formula & symmetry & theory & remark & result & measured \\
\hline
rhombohedral Tl2SrCr2O8 & R-3m, No. 166 & r2SCAN & - & volume 16 Å³/atom & - \\
double perovskite Ca2FeReO6 & - & r2SCAN & - & volume 11 Å³/atom & - \\
CsCu2P4 & I4/mmm & r2SCAN & - & formation energy -0.3 eV/atom & - \\
Mn2MoO5 & I41/amd & r²SCAN+U & - & volume 14 Å³/atom & - \\
cubic Ac2NiMnO6 & Fm-3m, No. 225 & r²SCAN+U fit to orders, Monte Carlo & - & Curie temperature by the fit to orders 348 K & - \\
LiBe4AlN4 & C2/c & r2SCAN & - & formation energy -1.2 eV/atom & - \\
trigonal SrBiRuO6 & P-31m, No. 162 & r2SCAN & - & formation energy -1.6 eV/atom & - \\
hexagonal SrHgO2 & P6_3/mmc, No. 194 & HSEsol & - & formation energy -1.8 eV/atom & - \\
cubic Ba2SbBr & Fm-3m, No. 225 & HSE06 & - & calculated least direct gap 1.93 eV & - \\
MgFeO3 & R3 & r2SCAN & - & density 4.36 g/cm³; energy above competing phases 28 meV/atom; cohesive energy 5.01 eV/atom & - \\
orthorhombic K3InP2 & Ibam, No. 72 & HSE06 & - & calculated band gap 1.5 eV & - \\
hexagonal YFeNi4 & P-6m2, No. 187 & r2SCAN & - & largest atomic moment 2.96 μB; magnetisation 0.63 T; size of the spin polarisation at Fermi level 54 %; lead of parallel spins over the best other order 42 meV per magnetic atom & YFeNi4 (alloy, P6/mmm): saturation moment per atom 0.6667 μB (4 K, magnetometry up to 21 kOe) \\
hexagonal LaZn2 & P6/mmm, No. 191 & r2SCAN & - & shear modulus 17 GPa; Young's modulus 47 GPa & - \\
yellow TlI & - & G0W0 with the Wannier-Mott model (from r²SCAN) & with the binding by the Wannier-Mott model & calculated optical gap by G0W0 and the Bethe-Salpeter equation 3.20 eV & band gap 2.79 eV \\
hexagonal BI3 & P6_3/mmc, No. 194 & HSE06+D3 & - & calculated band gap 2.7 eV & - \\
NH4I3 & R3m & r²SCAN+D4 & - & density 3.87 g/cm³; energy above competing phases 32 meV/atom & NH4I3 (Pnma): density 3.749 g/cm³ (298 K) \\
trigonal Gd2Cu10P7 & P-3m1, No. 164 & r2SCAN & - & formation energy -0.5 eV/atom & - \\
monoclinic Tl2SbCl5 & C2, No. 5 & HSEsol & - & calculated band gap 3.3 eV & - \\
KNiZrF7 & Cmcm & r²SCAN+U & the magnetic order is undecided & largest atomic moment 1.76 μB; magnetisation 0.16 T; lead of parallel spins over the best other order 0.0 meV per magnetic atom & - \\
HfHg & Imma & r2SCAN & - & density 14.94 g/cm³; cohesive energy 3.46 eV/atom; states at Fermi level 0.65 per eV per atom & - \\
hexagonal NaBa2N & P6_3/mmc, No. 194 & r2SCAN & - & net magnetic moment 0.0 μB/atom & - \\
orthorhombic K2Se3 & Cmc2_1, No. 36 & HSEsol & - & formation energy -0.9 eV/atom & - \\
CuTiCl6 & P2 & r²SCAN+U+rVV10 & - & net magnetic moment 0.0 μB/atom & - \\
hexagonal Re5Ni & P-62m, No. 189 & r2SCAN & - & net magnetic moment 0.0 μB/atom & - \\
orthorhombic LiCeMn4 & F222, No. 22 & r2SCAN & - & net magnetic moment 0.0 μB/atom & - \\
tetragonal Na2Cr3Si2O8 & I4, No. 79 & r²SCAN+U & - & formation energy -2.2 eV/atom & - \\
orthorhombic Sr2BeCrN4 & Cmc2_1, No. 36 & r2SCAN & - & net magnetic moment 0.0 μB/atom & - \\
rhombohedral NaMgFeF6 & R3, No. 146 & r²SCAN+U & - & formation energy -3.1 eV/atom & - \\
trigonal MoTeSe & P-3m1, No. 164 & r²SCAN+rVV10 & - & density 7.23 g/cm³; energy above competing phases 30 meV/atom & - \\
tetragonal Cs2BaGe4 & P-4m2, No. 115 & r²SCAN+rVV10 & - & largest atomic moment 0.03 μB; magnetisation 0.02 T; size of the spin polarisation at Fermi level 39 %; lead of parallel spins over the best other order 6 meV per magnetic atom & - \\
orthorhombic Ba2InSbSe5 & Cmc2_1, No. 36 & r2SCAN & - & net magnetic moment 0.0 μB/atom & - \\
D019 Fe3Sn & - & r2SCAN & - & volume 14 Å³/atom & volume 13.98 Å³/atom (diffraction) \\